Computed values

ordered Cd0.25Zn0.25Hg0.5S0.25Te0.75 (space group Amm2, No. 38) ((001) plane strained biaxially by -2.4%) was studied in DFT (PBEsol), where its frequency of the lowest Γ-point optical mode (negative values denote imaginary frequencies) equals 18.31 cm⁻¹.

Within DFT (PBEsol), intermetallic Ag3Pt (space group I4/mmm, No. 139) is found to have a formation energy per atom of 0.02 eV atom⁻¹.

Ca2RuRhGe2 (calcium ruthenium rhodium germanide) (space group P-4m2, No. 115) was studied in PBEsol+SOC, where its density of states within about 0.2 eV of the Fermi energy equals 0.508 states/eV per atom.

Within DFT (PBEsol), Rb2Sc2F4BrCl3 (space group I4mm, No. 107) (remark: doubtful) is found to have a conduction-band effective mass of 1.63 mₑ.

Within DFT (r2SCAN), LiAgGa2Se3Te (space group P1, No. 1) is found to have a conduction-band effective mass of 0.17 mₑ.

Within DFT (LDA), intermetallic HfAuGa (space group F-43m, No. 216) is found to have a formation energy per atom of -0.57 eV atom⁻¹.

Within hybrid DFT (HSE06), Bi2O2Se (space group I4/mmm) (+3% shear strain between [001] and [110]) is found to have a calculated bandgap energy of 1.16 eV.

Within DFT (r2SCAN), ordered Sn0.25Ge1.75C (space group P3m1, No. 156) is found to have a density of states within about 0.4 eV of the Fermi energy of 0.136 states/eV per atom.

Within PET-MAD-S 1.6 (machine-learned potential), ordered Cs0.5K0.5GeF3 (space group Pm, No. 6) is found to have a frequency of the lowest Γ-point optical mode (negative values denote imaginary frequencies) of 31.29 cm⁻¹.

Within optB88-vdW, intermetallic Ni7Zn (space group Fm-3m, No. 225) is found to have an atomic volume of 11.1 A^3/atom.

LiInSSe (space group I212121, No. 24) was studied in SCAN+rVV10, where its directional harmonic mean hole mass ⟨1/mh*⟩⁻¹ equals 0.525 mₑ.

Rb2CaF4 (rubidium calcium fluoride) (space group I4/mmm, No. 139) was studied in hybrid DFT (HSE06), where its calculated Eg^dir equals 7.967 eV.

intermetallic LiBeZrAu (space group F-43m, No. 216) was studied in hybrid DFT (HSE06), where its calculated bandgap energy equals 1.23 eV.

Within rVV10, AgAuS (silver gold sulfide) (space group P21/m, No. 11) (+2% (100) biaxial strain, out-of-plane dimension fixed) (remark: without LO-TO splitting) is found to have a top zone-centre optical mode of 284 cm⁻¹.

Within rev-vdW-DF2, La2CuAgPt4Zn4 (space group P2/m, No. 10) (remark: doubtful: it includes the strain energy of another functional's geometry) is found to have a formation energy per atom of -0.62 eV atom⁻¹.

Within rVV10, BiSbSe2Te (space group Cm, No. 8) (remark: doubtful: the gap is so narrow that the bands may be inverted) is found to have a directional harmonic mean hole mass ⟨1/mh*⟩⁻¹ of 0.165 mₑ.

Sc2VPO8 (space group I-4m2, No. 119) was studied in DFT (r2SCAN), where its conduction-band effective mass equals 1.63 mₑ.

Within DFT (r2SCAN), Cs2HfBr5I (space group I4mm, No. 107) is found to have a calculated Eg^dir of 3.161 eV.

Within hybrid DFT (HSE06), RhAu2Zn3 (space group P4/mmm) is found to have a calculated bandgap energy of 0.00 eV.

Within DFT (LDA), Si7C (space group I-42m) (at 2.5 GPa) is found to have a calculated Eg^dir of 0.266 eV.

Within SevenNet-l3i5 (machine-learned potential), In2ZrCl6 (indium zirconium chloride) (space group P-3m1, No. 164) is found to have an atomic volume of 32.5 A^3/atom.

Within hybrid DFT (HSE06), intermetallic SrMgCu2Ga2 (space group P-3m1, No. 164) (using the SrMgAu2Ga2 cell parameters) is found to have a calculated bandgap energy of 0.00 eV.

Within DFT (r2SCAN), rhombohedral LaCuO3 (under uniaxial strain of -1.2% in the [0001] direction) is found to have a density of states within about 0.2 eV of the Fermi energy of 0.254 states/eV per atom, a strain energy of 1.152 meV/atom and an axial stress under uniaxial loading (tensile positive) of -2.679 GPa.

intermetallic CaZnGa3 (space group I-4m2, No. 119) was studied in PET-MAD-S 1.6 (machine-learned potential), where its single-crystal elastic constant C44 equals 24.31 GPa, its isotropic Poisson ratio (VRH) equals 0.278, its speed of sound (longitudinal, polycrystalline) equals 4.286 km/s, its transverse elastic wave velocity in the polycrystal equals 2.378 km/s and its Debye temperature from elastic constants equals 294.8 K.

Within DFT (PBEsol), L12 VPd3 ((111) plane strained biaxially by +1.6%) (remark: not the ground state; doubtful) is found to have a strain energy of 9.020 meV/atom.

Within SCAN+rVV10, KHClI (space group Pm) is found to have a formation energy per atom of -1.20 eV atom⁻¹.

ordered GaSe0.75S0.25 (space group P63mc, No. 186) was studied in r2SCAN+D3(BJ) (remark: without LO-TO splitting), where its top zone-centre optical mode equals 334 cm⁻¹. In experiments on GaSe0.75S0.25 (alloy, P-6m2), the highest zone-centre phonon is 324.9 cm⁻¹ (300 K, Raman scattering).

Within DFT (r2SCAN), Ba2Sr4ZrO8 (barium strontium zirconium oxide) (space group I4/mmm, No. 139) is found to have a directional harmonic mean hole mass ⟨1/mh*⟩⁻¹ of 0.870 mₑ, a frequency of the highest optical mode at Γ in the computed cell of 563.7 cm⁻¹ and an enthalpy of mixing ΔH_mix from the Fm-3m end members Sr6ZrO8 and Ba6ZrO8 of 36.24 meV/atom.

Mo2Ru2CN (space group Pm) was studied in HISS, where its density of states within about 0.2 eV of the Fermi energy equals 0.250 states/eV per atom.

ordered Cd0.6Hg0.4S0.8Te0.2 (space group Imm2, No. 44) ((100) plane strained biaxially by +3%) was studied in PBEsol+D3(BJ), where its calculated bandgap energy equals 0.00 eV.

Within hybrid DFT (HSE06), intermetallic Mg2MnHf3Ir6 (space group Immm, No. 71) is found to have a net magnetic moment μ of 0.42 μ_B/atom.

Within r2SCAN+D3(BJ), zirconium triselenide (space group P21/m, No. 11) ([010] axis strained by +2%, remaining dimensions unchanged) is found to have a frequency of the lowest Γ-point optical mode (negative values denote imaginary frequencies) of 46.42 cm⁻¹.